Calculations on Y3PdGe3 in C2/m with r²SCAN yield a volume of 21.4 Å³ per atom. Calculations on Th3Pd2Si4 in C2/m with r2SCAN, harmonic yield a lowest optical phonon at Γ (negative if imaginary) by r2SCAN of 70 cm⁻¹, a highest phonon at Γ without the LO shift by r2SCAN of 402 cm⁻¹, a lowest phonon among the waves that double the cell (negative if imaginary) by r2SCAN of 49 cm⁻¹, a most imaginary phonon (negative, or 0 if there is none) by r2SCAN of 0 cm⁻¹, a top of the phonon spectrum by r2SCAN of 409 cm⁻¹ and a mean phonon frequency by r2SCAN of 181 cm⁻¹. Calculations on La2PdCu5 in P21/m with r²SCAN yield a density of 8.14 g/cm³, an energy above competing phases of 45 meV/atom, a cohesive energy of 4.20 eV/atom and a states at Fermi level of 0.44 per eV per atom. Calculations on Ba16PbMn7I48 in P-1 with r2SCAN+U+rVV10 yield a shear modulus of 9 GPa and a Young's modulus of 24 GPa. Calculations on the (001) surface plane of Dy2Te4SO14 in P-1 with HSE06, as a correction to r2SCAN+rVV10 (remark: 4f levels left out) yield an ionisation energy by HSE06 of 8.25 eV and an electron affinity by HSE06 of 3.35 eV. With r²SCAN, we obtain for CaAcAl in P63/mmc an energy of formation of -0.25 eV per atom. With r2SCAN+rVV10, we obtain for BiInS3 in Pnma a theoretical band gap of 1.63 eV. Measurements on BiInS3 (Pnma) find a band gap of 1.3 eV (film, 500 nm, optical absorption). Calculations on titanium(IV) sulfide in R-3m with the study of doping limits (r2SCAN+rVV10, against HSE06's band edges) yield a n-type doping limit below the conduction-band bottom of -0.45 eV and a p-type doping limit above the valence-band top of 0.32 eV.